First-principles data

PBEsol gives trigonal Al₃AsSb₂ [P3m1, trigonal] a directionally averaged hole effective mass (harmonic mean) of 0.181 m₀.

PBE gives rhombohedral Sb (biaxially strained by +2% in the (0001) plane) a softest optical mode frequency at q = 0 (negative if unstable) of 89.89 cm^-1.

rev-vdW-DF2 gives Ge2S3Se [P3m1] an enthalpy of formation of -0.3 eV per atom.

PBE predicts that NbO2 [Pbca] (-2% biaxial strain in the (001) plane) has a volume of 11 Å³/atom. In the lab, unstrained NbO2 (I41/a) shows a volume of 11.72 Å³/atom (diffraction).

PBE+D3(BJ) gives Janus SnSSe [P3m1] (at 2 GPa) a lattice parameter along the a axis of 3.728 Å, a c-axis lattice parameter of 5.673 Å, a density ρ of 5.589 g/cm^3, an average nearest-neighbor distance ⟨d_NN⟩ of 2.630 Å, a min. Se–1NN distance of 2.686 Å and a maximum first-shell bond length around selenium of 2.686 Å.

PBE+D3(BJ) gives BiSb3S3Te3 [R3m] (-1% uniaxial strain along [100]) a volume of 28 Å³/atom.

r2SCAN+rVV10 predicts that trigonal HfZrTiN₃ [P3m1, trigonal] has a DOS within ~0.2 eV of E_F of 0.343 states/eV per atom.

WC gives a sheet of Sn2NBr (-0.8% uniaxial strain in its plane, at right angles to a shortest lattice vector) a valence band maximum below the vacuum level of 5.6 eV.

GFN1-xTB (tight binding) gives monoclinic GeSi₂N₄ [P2₁/m, monoclinic] a volume of 12 Å³/atom.

PET-OMat-S (machine-learned potential) predicts that BiVTe4 [P2/m] (-3.6% biaxial strain in the (001) plane) (remark: doubtful: it relaxed to a cell whose proportions differ from the given one's by over 8%) has a volume of 30 Å³/atom.

PET-OMat-S (machine-learned potential) gives A15 V₃Ge [Pm3̄n, cubic] (uniaxial strain ε = +1.5% along [001]) an energy difference ΔE with respect to the unstrained lattice of 0.932 meV atom⁻¹ and a uniaxial stress σ (positive in tension) of 1.645 GPa.

r²SCAN gives cubic Ag₂NiSn [F4̄3m, cubic] a DOS within ~0.2 eV of E_F of 0.405 states/eV per atom and a mean magnitude of the group velocity on the Fermi surface of 8.340 10⁵ m/s.